DFT results

HSE gives GaMgLa₃S₇ (#173) a theoretical minimum direct band gap of 3.60 eV, a mass per unit volume of 4.41 g cm⁻³ and a formation energy ΔEcp relative to the most competing phases of -12 meV per atom.
r²SCAN gives molybdenum monophosphide (MoP) (#62) a mass per unit volume of 7.26 g cm⁻³, a formation energy ΔEcp relative to the most competing phases of 99 meV per atom, a cohesive energy (E_coh) of 5.12 eV per atom and a DOS(EF) of 0.47 per eV per atom. Experiment gives MoP (P-6m2) a density of 7.34 g/cm³.
GGA-PBE gives Rb2Tl3Hf2F13 (C2/m) a mass per unit volume of 5.82 g cm⁻³, a formation energy ΔEcp relative to the most competing phases of 3 meV per atom and a cohesive energy (E_coh) of 4.80 eV per atom.
r²SCAN gives ZnPd₂Zr (#194) (non-spin-polarized) a volume of 17.0 Å3/atom.
r²SCAN gives LiRh2Al (Fm-3m) a mass per unit volume of 7.87 g cm⁻³, a formation energy ΔEcp relative to the most competing phases of 29 meV per atom, a cohesive energy (E_coh) of 4.70 eV per atom and a DOS(EF) of 0.49 per eV per atom.
GGA-PBE gives hexagonal dirubidium hexafluoromanganate an E_form of -2.71 eV per atom.
GGA-PBE gives chromium orthoborate (CrBO₃) (#62) a magnetization M of 0.00 μB/atom.
HSEsol predicts that Cs2CuSb (Cmcm) has a mass per unit volume of 4.38 g cm⁻³ and a formation energy ΔEcp relative to the most competing phases of 124 meV per atom.
GGA-PBE predicts that barium tin tetrafluoride (BaSnF₄) (#129) has a magnetization M of 0.00 μB/atom.
r²SCAN predicts that Al₁₆Co₇Zr₆ (#225) has a mass per unit volume of 5.34 g cm⁻³, a formation energy ΔEcp relative to the most competing phases of 3 meV per atom, a cohesive energy (E_coh) of 4.87 eV per atom and a DOS(EF) of 0.46 per eV per atom.
r²SCAN predicts that Tl₂BrCl (#225) has a theoretical Eg of 2.36 eV.
r²SCAN predicts that Na₃(HSO₄)(SO₄)·H₂O (#1) has a magnetization M of 0.00 μB/atom.
r²SCAN gives Co₃Ta₃B₂P (#174) a site magnetic moment (max.) of 0.94 Bohr magnetons, a magnetisation μ0M of 0.00 T, a magnitude of the spin polarisation of the Fermi-level density of states of 0.0 % and a magnetic energy difference ΔE = E_other − EFM (lowest-energy other order) of -35 meV per magnetic atom.
r²SCAN+rVV10 predicts that Fe₂Cs₄O₃Te₂ (#164) has a volume of 30.2 Å3/atom.
r²SCAN+U gives manganese(III) arsenate (MnAsO₄) (#2) a site magnetic moment (max.) of 3.27 Bohr magnetons, a magnetisation μ0M of 0.00 T and a magnetic energy difference ΔE = E_other − EFM (lowest-energy other order) of -8 meV per magnetic atom.
DD-r²SCANH with spin-orbit coupling predicts that caesium hexafluorobismuthate (CsBiF₆) (#148) has an Eg^dir − Eg (DD-r2SCANH) of 0.34 eV.
r²SCAN+rVV10 predicts that Hf3As2Te2 (R-3m) has a mass per unit volume of 9.29 g cm⁻³, a formation energy ΔEcp relative to the most competing phases of 23 meV per atom, a cohesive energy (E_coh) of 5.52 eV per atom and a DOS(EF) of 0.35 per eV per atom.
GGA-PBE predicts that LiMgSbO4 (P2/c) has a mass per unit volume of 4.46 g cm⁻³, a formation energy ΔEcp relative to the most competing phases of 23 meV per atom and a cohesive energy (E_coh) of 4.54 eV per atom.
r²SCAN+rVV10 predicts that SrMnSn (P4/nmm) has a magnetization M of 0.00 μB/atom.
r²SCAN predicts that Fe(OH)2F (C2) has a volume of 8.8 Å3/atom.
r²SCAN gives Cr₂Li₁₀N₇ (#148) a site magnetic moment (max.) of 0.46 Bohr magnetons, a magnetisation μ0M of 0.06 T, a magnitude of the spin polarisation of the Fermi-level density of states of 100 % and a magnetic energy difference ΔE = E_other − EFM (lowest-energy other order) of 5 meV per magnetic atom.
r²SCAN+rVV10 gives ThLaSb (#129) an elastic shear modulus of 30.2 GPa and an elastic modulus (E) of 78.2 GPa.
GGA-PBE predicts that SnPtTe (#29) has a magnetization M of 0.00 μB/atom.
r²SCAN gives CrMn₃Se₄ (#31) an E_form of -0.79 eV per atom.
r²SCAN gives chalcopyrite SnMgP₂ a volume of 25.0 Å3/atom.
r²SCAN+rVV10 gives scandium chromite (ScCrO₃) (#161) a mass per unit volume of 4.61 g cm⁻³, a formation energy ΔEcp relative to the most competing phases of 36 meV per atom and a cohesive energy (E_coh) of 6.47 eV per atom.
r²SCAN+rVV10 predicts that CuLi₅SbAs (#51) has a volume of 16.9 Å3/atom.
r²SCAN gives ReSrO₂F₂ (#7) an E_form of -2.59 eV per atom.
r²SCAN predicts that rocksalt protactinium mononitride has an E_form of -1.78 eV per atom.
r²SCAN gives Ni3Ti-type Pd₃Zr an E_form of -0.85 eV per atom. Experimentally, it has a formation enthalpy of -338 kJ/mol.
r²SCAN predicts that Pt₂Gd (#141) (remark: the magnetic order is undecided) has a site magnetic moment (max.) of 7.03 Bohr magnetons, a magnetisation μ0M of 0.00 T, a magnitude of the spin polarisation of the Fermi-level density of states of 0.0 % and a magnetic energy difference ΔE = E_other − EFM (lowest-energy other order) of -4 meV per magnetic atom. Measurements on Pt2Gd (Fd-3m) find a saturation moment per atom of 2.26 μB.
r²SCAN gives GdRbF₄ (#123) (remark: the magnetic order is undecided) a site magnetic moment (max.) of 6.89 Bohr magnetons, a magnetisation μ0M of 0.81 T and a magnetic energy difference ΔE = E_other − EFM (lowest-energy other order) of 0.0 meV per magnetic atom.